Computed values

DFT (r2SCAN) gives YGeBi (Cmcm) a density of states within about 0.2 eV of the Fermi level of 0.323 states/eV per atom. hybrid DFT (HSE06) gives AgK3Cl4 (Cmmm) (with the lattice vectors of K3NaCl4) a computed smallest direct gap of 4.635 eV. DFT (LDA) gives La3CSb (Pm-3m) a density of states within about 0.2 eV of the Fermi level of 0.655 states/eV per atom, a shear modulus (Hill average) of 41.08 GPa, a Young's modulus (Hill average) of 103.8 GPa, an elastic constant C11 of 143.9 GPa, an elastic constant C12 of 37.32 GPa and an elastic constant C44 of 34.50 GPa. hybrid DFT (HSE06) predicts that TiTlCsCl5Br (Imm2) (remark: without LO-TO splitting) has a highest zone-center phonon of 332 cm-1. DFT-PBEsol predicts that Ti2CSi (Pmn21) has a resistivity at 300 K of 35.0 μΩ cm. optB88-vdW gives CN (Pnnm) (-1% uniaxial strain along [010]) a volume of 6.2 Å³/atom. Experimentally, Nb0.8Ta0.2 (alloy, Im-3m) has a Debye temperature of 257 K (calorimetric, low-temperature specific heat). DFT-PBEsol predicts that TaNb4 (I4/mmm) has a resistivity times mean free path, ρλ (in the basal plane) of 4.107 10⁻¹⁶ Ω m², a resistivity times mean free path, ρλ (along c) of 4.631 10⁻¹⁶ Ω m², a Poisson's ratio (Hill average) of 0.406, a longitudinal speed of sound in a polycrystal of 4.756 km/s, a transverse speed of sound in a polycrystal of 1.888 km/s and an elastic Debye temperature of 245.1 K. DFT (r2SCAN) gives Na2AcYS4 (P2/m) (at 1.5 GPa) a lowest optical phonon at the zone centre (negative if imaginary) of 61.38 cm⁻¹.